Q: What does DFT-LDA give for GeSi9C2 (space group Pm) (+2% uniaxial strain parallel to [100])?
A: The density of states within about 0.4 eV of the Fermi level is 0.110 states/eV per atom.

Q: What does DFT (PBEsol) give for NiFeMnO4 (space group Imma) (at a pressure of 2.5 GPa)?
A: The volume is 10 Å³ per atom.

Task: estimate the rev-vdW-DF2 result for matlockite-type SrFCl (space group P4/nmm).
Answer: hole mass (harmonic mean over directions) 1.537 m_e

Q: What does DFT (PBEsol) give for RbGeBrI2 (space group Cm) (+1.2% uniaxial strain along [001])?
A: The lattice constant a is 8.464 Å, the lattice constant b is 8.262 Å, the lattice constant c is 5.610 Å, the density is 4.173 g/cm³, the mean distance to the nearest neighbour is 2.874 Å and the longest distance from Rb to its first shell of neighbours is 4.164 Å.

Task: estimate the r2SCAN meta-GGA result for In2Cu3Ni3 (space group Pmm2).
Answer: density 9.383 g/cm³, mean distance to the nearest neighbour 2.547 Å, lattice constant a 4.253 Å, lattice constant b 5.319 Å, lattice constant c 4.666 Å and mean distance from the In site to its 12 nearest neighbours 2.677 Å

Q: What does DFT (PBE) give for AlB2-type ZrB2 (space group P6/mmm)?
A: The lowest optical phonon at the zone centre (negative if imaginary) is 451.1 cm⁻¹.

Task: estimate the PBE+D3(BJ) result for MoW3S8 (space group P-6m2) (-1.5% biaxial strain parallel to (0001)).
Answer: lowest optical phonon at the zone centre (negative if imaginary) 21.38 cm⁻¹, mean electronic relative permittivity 11.80 and long-wavelength refractive index (mean over directions) 3.435

Q: What does DFT (PBEsol) give for ZnMgH2F2 (space group Cmmm)?
A: The mean electron effective mass is 0.43 electron masses.

Q: What does DFT-LDA give for wurtzite InAs (space group P63mc) (+2.4% biaxial strain in (11-20), no Poisson relaxation) (remark: without LO-TO splitting)?
A: The highest zone-center phonon frequency is 204 cm⁻¹.
In the lab, InAs (P63mc) shows a highest zone-centre phonon of 217.2 cm⁻¹ (nanostructure, 78 K, Raman scattering).

Task: estimate the DFT-LDA result for CoIr (space group R-3m) (uniaxial ε_[11-20] = +3.6%, ε_⊥ = 0) (remark: doubtful).
Answer: energy relative to the unstrained cell 27.89 meV/atom

Q: What does DFT (PBEsol) give for HfCa2GeO6 (space group P4/mmm)?
A: The volume is 12 Å³ per atom.

Q: What does DFT (PBE) give for 51R-SiC (+1.6% biaxial strain parallel to (0001))?
A: The lattice constant a is 3.144 Å, the lattice constant c is 128.7 Å, the density is 3.082 g/cm³, the mean distance to the nearest neighbour is 1.903 Å, the shortest distance from Si to its first shell of neighbours is 1.900 Å and the longest distance from Si to its first shell of neighbours is 1.920 Å.
When unstrained SiC (51R, R3m) is measured, a = 3.08, c = 129 Å and the density is 3.218 g/cm³ (300 K).

Task: estimate the PBE+D3(BJ) result for β-Si3N4 (starting from the P63/m structure).
Answer: calculated smallest direct gap 4.542 eV
In experiments on Si3N4 (c (cubic), Fd-3m), the band gap is 4.8 eV.

Task: estimate the DFT (PBEsol) result for a free-standing 2D crystal of PbTiSe2Te2 (fixed TiSnSe2Te2 cell).
Answer: density of states within about 0.2 eV of the Fermi level 0.515 states/eV per atom

Q: What does r2SCAN meta-GGA give for a free-standing 2D crystal of VOCl (ε_biax = -2% in plane)?
A: The electron affinity is 5.6 eV.

Q: What does optB88-vdW give for simple cubic Bi?
A: The volume is 36 Å³ per atom.
Experiment gives Bi (R-3m) a volume of 35.38 Å³/atom (diffraction).